Calculated properties

* CsBa2PI2 (P-6m2), Te-on-I substitution (Te_I), 1 in every 8 substituted: PBE+D3 (remark: doubtful: it includes the strain energy of another functional's geometry) energy of substitution 1.58 eV
* HfZrTiN3 (Imm2), (010) surface, 6.7 Å film: revPBE (remark: doubtful: it includes the strain energy of another functional's geometry) specific surface energy 1.19 J m⁻²
* CsYCdSe3 (Cmcm): PET-OMat-S+D3(BJ) (machine-learned potential) cell volume per atom 30.9 Å^3/atom [expt.: volume 30.91 Å³/atom (153 K, diffraction)]
* HfWC (P3m1): PET-OMat-S (machine-learned potential) C44 92.23 GPa, ν_H 0.291, longitudinal wave velocity of the polycrystalline aggregate 4.963 km/s, transverse sound velocity v_t of the polycrystalline aggregate 2.693 km/s, Debye characteristic temperature from elastic data 370.0 K
* Fe3Co2Ni (Cmmm), (010)-oriented surface, 17.5 Å thick layer: PBE E_vac − E_F 4.70 eV
* tetragonal InTe, (101)-oriented surface, 5.5 Å thick layer: LDA calculated bandgap energy 0.33 eV [expt.: bulk InTe (I4/mcm): band gap 0.22 eV (polycrystal, optical absorption)]
* CoPd (C2/m), (001)-oriented surface, 13.1 Å thick layer: r2SCAN (remark: doubtful: it includes the strain energy of another functional's geometry) specific surface energy 1.71 J m⁻²
* zinc-blende BSb: r2SCAN cell parameter a 5.257 Å, mass density 6.062 g cm⁻³, average nearest-neighbor distance ⟨d_NN⟩ 2.276 Å, minimum atomic pair distance r_min 2.276 Å
* ordered GaSe0.5S0.5 (R3m), ultrathin sheet, 3L: revPBE+D3(BJ) (remark: doubtful) ionization potential (IP) 5.87 eV
* Ge5SiP6 (Cm): PBE+D3 (remark: doubtful: it includes the strain energy of another functional's geometry) formation enthalpy -0.03 eV atom⁻¹
* InSbSeTe2 (R3m), sheet, 3 layers: PBE+D3(BJ) cleavage energy 0.53 J m⁻²
* Pb3Se2Te (I4/mmm), (110)-oriented surface, 9.3 Å thick layer: PBEsol ionization potential (IP) 4.41 eV
* La2Au2SnAs (P-6m2): PET-MAD-S 1.6 (machine-learned potential) cell volume per atom 25.4 Å^3/atom
* Ti2SiO6 (C2): PBEsol cell volume per atom 17.6 Å^3/atom
* Al2AsSb (P3m1), neutral Al-on-As antisite, 36-atom cell, from the pure elements: SevenNet-l3i5+D3(BJ) (machine-learned potential) E_form 2.48 eV
* TiMoC (P3m1): PBE C44 12.90 GPa
* ordered Hf0.5Zr0.5SeTe (P-3m1), neutral Zr antisite on the Hf site (Zr_Hf), cell size N_atoms = 24: r2SCAN+rVV10 electronic density of states near the Fermi level (within about 0.4 eV) 0.222 states/eV per atom
* SnSi5 (Amm2): GFN1-xTB (tight binding) cell volume per atom 23.3 Å^3/atom
* hexagonal GaTe (P63/mmc), sheet, 3 layers: r2SCAN+D3(BJ) cleavage energy 0.25 J m⁻²
* HfTe2, Sb-on-Te substitution (Sb_Te) in a sheet, 1 in every 24 substituted: MACE-MPA-0 (machine-learned potential) energy of substitution 1.59 eV
* ordered Si0.375Ge0.625 (Pmm2), neutral Si vacancy (V_Si) (next to 3 Ge and 1 Si), biaxially strained by +0.75% in the (100) plane ({110} in cubic notation), cell of 32 atoms, germanium-rich conditions: SCAN (remark: doubtful: it includes the strain energy of another functional's geometry) E_form 3.51 eV
* vacancy-ordered double perovskite Cs2SnI6: revTPSS cell volume per atom 46.5 Å^3/atom [expt.: volume 43.67 Å³/atom (293 K, diffraction)]
* HfZr2SnS8 (Cm), ultrathin sheet, 1L: r2SCAN+D3(BJ) formation enthalpy -1.45 eV atom⁻¹
* Bi2Se (P-3m1), (10-10)-oriented surface, 3.6 Å thick layer: r2SCAN+D3(BJ)-ATM (remark: doubtful) electronic density of states near the Fermi level (within about 0.2 eV) 0.211 states/eV per atom